Computed values

Measurements on unstrained EuGa4 (I4/mmm) find a saturation moment per atom of 1.38 μB (single crystal, in a saturating field, saturation magnetization). With LDA (VWN), we obtain for EuGa4 in I4/mmm (+1.5% biaxial strain in the (001) plane) a magnetic moment of 1.4 μB per atom.